HSE06+D3(BJ) predicts that Sb2Te3 (space group C2/m) has a calculated band gap of 0.57 eV. When Sb2Te3 (tetradymite, R-3m) is measured, the band gap is 0.3 eV (298 K).

PET-MAD-S 1.6 (machine-learned potential) predicts that BeCu2SnSeS3 (space group P1, triclinic) (at a pressure of 10 GPa) has a lowest optical phonon at the zone centre (negative if imaginary) of 57.70 cm⁻¹.

PET-OMat-S (machine-learned potential) gives HfTiVN3 (space group P3m1) (+0.8% biaxial strain in the (0001) plane) (remark: without LO-TO splitting) a highest zone-center phonon frequency of 551 cm-1.

r2SCAN predicts that ordered In0.625Ga0.375Sb (space group I-4m2, tetragonal) has a mean lattice thermal conductivity at 300 K of 11.42 W/(m K), a lattice thermal conductivity across the c axis at 300 K of 11.26 W/(m K), a lattice thermal conductivity along the c axis at 300 K of 11.74 W/(m K) and a mean lattice thermal conductivity at 300 K with a single isotope of each element of 11.49 W/(m K).

HSE06 gives GaAl3N2P2 (space group Cmm2, orthorhombic) a lowest optical phonon at the zone centre (negative if imaginary) of 150.8 cm⁻¹.

DD-PBE0 predicts that ordered BaTe0.2Se0.8 (space group Immm, orthorhombic) has a calculated band gap of 2.99 eV.

HSE06+D3(BJ) predicts that SnPtS3Se (space group Pm, monoclinic) has a volume of 20.3 Å³/atom.

PET-MAD-S 1.6 (machine-learned potential) predicts that ZrIrPdAl intermetallic (space group F-43m, cubic) has an elastic constant C11 of 155.8 GPa, an elastic constant C12 of 191.0 GPa and an elastic constant C44 of -18.09 GPa.

r2SCAN gives ordered Ba0.5Ca0.5Te (space group P6_3/mmc, hexagonal) (remark: without LO-TO splitting) a highest zone-center phonon frequency of 207 cm-1.

r2SCAN predicts that RbK2InCl4 (rubidium potassium indium chloride) (space group P2/m, monoclinic) (biaxially strained by +0.75% in the (001) plane) has a lowest optical phonon at the zone centre (negative if imaginary) of 20.74 cm⁻¹, a mean electronic relative permittivity of 2.722 and a long-wavelength refractive index (mean over directions) of 1.650.

GW (G0W0 from PBEsol) gives GeBi4Te7 (space group P-3m1) (-2.4% uniaxial strain along [11-20], other dimensions held) a calculated band gap of 0.72 eV. In experiments on unstrained GeBi4Te7 (P-3m1), the band gap is 0.22 eV (0 K, intrinsic conductivity against temperature).

PBEsol gives CaAg3Si2 (calcium silver silicide) (space group P6/mmm, hexagonal) (same cell size and shape as CaAg3Ga2) a mean distance to the nearest neighbour of 2.768 Å and a mean distance from the Si site to its 6 nearest neighbours of 2.673 Å.

HSE06+D3(BJ) gives Hf2ZrTe4SSe (space group Cm, monoclinic) a density of states within about 0.4 eV of the Fermi level of 0.155 states/eV per atom and an energy of mixing from Hf2ZrS5Se and Hf2ZrTe5Se in the Cm structure of 11.90 meV/atom.

PBEsol predicts that KPS2 (space group P-3m1, trigonal) (remark: without LO-TO splitting) has a highest zone-center phonon frequency of 364 cm-1.

r2SCAN predicts that Zn2Al intermetallic (space group Cmmm, orthorhombic) has a lattice constant a of 3.905 Å, a lattice constant b of 11.79 Å, a lattice constant c of 3.916 Å, a density of 5.812 g/cm³ and a mean distance to the nearest neighbour of 2.756 Å.

mTASK predicts that K2Tl3InBr6 (potassium thallium indium bromide) (space group C2, monoclinic) (biaxially strained by +1% in the (001) plane) has a calculated band gap of 4.61 eV.